Computed values

1. orthorhombic silicon monotelluride (#36), (010) biaxial strain, ε = -3%: PET-OMAD-S+D3(BJ) (machine-learned potential) (remark: doubtful: it relaxed to a cell whose proportions differ from the given one's by over 8%) atomic volume 24.4 Å³/atom
2. monoclinic cadmium metastannate (#11), -2.25% strain along [010], no Poisson relaxation: PBEsol (remark: doubtful) orientationally averaged electronic relative permittivity ε_r,∞ 4.547, n_∞ (orientational average) 2.132
3. tetragonal SrPdRuGe2 (#119): MACE-MPA-0 (machine-learned potential) atomic volume 19.9 Å³/atom
4. rhombohedral Hg4Mg3Se2Te5 (#160): PET-OMat-S (machine-learned potential) B_0 36 GPa
5. trigonal Ca2CoO3 (#164): PBEsol B_0 141 GPa
6. LiSnAs (R-3m): r2SCAN formation energy per atom -0.44 eV/atom
7. monoclinic InAu2Sb (#6), +1.5% strain along [010], no Poisson relaxation: HSE06 (remark: doubtful: it relaxed to a cell whose proportions differ from the given one's by over 8%) minimum optical phonon frequency ω_min at the Γ point (imaginary modes negative) 38.43 1/cm
8. tetragonal Cs2MoF5 (#123): HSE06 (remark: not the ground state) minimum optical phonon frequency ω_min at the Γ point (imaginary modes negative) 38.22 1/cm
9. tetragonal Ga2SiSe (#122), (100) biaxial strain, ε = +0.5%: r2SCAN static relative permittivity 14.4
10. trigonal YSc3C2Se2 (#156): r2SCAN electronic density of states near the Fermi level (within about 0.2 eV) 0.044 states/eV per atom
11. tetragonal mercury(II) selenide (#136): PET-MAD-S 1.6 (machine-learned potential) atomic volume 31.5 Å³/atom; vs measured: HgSe (F-43m): volume 27.98 Å³/atom (diffraction)
12. Pb4CdSTe4 (R3m), +2.4% shear strain between [11-20] and [1-100]: HSE06 (remark: without LO-TO splitting) top zone-centre optical mode 194 1/cm